DFT results

compound, space group, functional, computed band gap [eV], expt.
BaC6, P6/mmm, GGA-PBEsol, 0.0, "BaC6 (P63/mmc): band gap = 0 eV (a metal, no gap)"
β-PbO, Pbcm, DD-r²SCANH with spin-orbit coupling, 3.3, "band gap = 2.7 eV (β-PbO massicot, orthorhombic)"
tetragonal HfSiO4, #141, r²SCAN, 6.0, HfSiO4 (amorphous): band gap = 6.0 eV
orthorhombic ScSbS3, #62, HSE06, 2.0, -
CdZnP2S6, C2, r²SCAN+rVV10, 2.4, -
wurtzite BN, -, GW (G0W0@r²SCAN), 7.4, "BN (h-BN, P63/mmc): band gap = 6.1 eV"
monoclinic NbCl4, #12, HSE06, 2.0, -
Ca2LuBiO6, R-3, HSE06, 3.7, -
tetragonal KLiBaH4, #107, rev-vdW-DF2, 3.0, -
LuIrIn, P-62m, r²SCAN+rVV10, 0.0, -
cubic CsBeF3, #221, HSE06, 7.4, -
LiCl3, C2/m, DD-r²SCANH, 4.0, -
NaSbS2, P2/c, r²SCAN, 1.5, "NaSbS2 (C2/c): optical gap = 1.73 eV (at room temperature, by diffuse reflectance, on a powder)"
hexacelsian (BaAl2Si2O8), #147, HSE06, 6.7, -
Ti4Mo3Zn, Im-3m, r²SCAN, 0.0, -
cubic SrIrAs, #198, HSE06, 0.0, -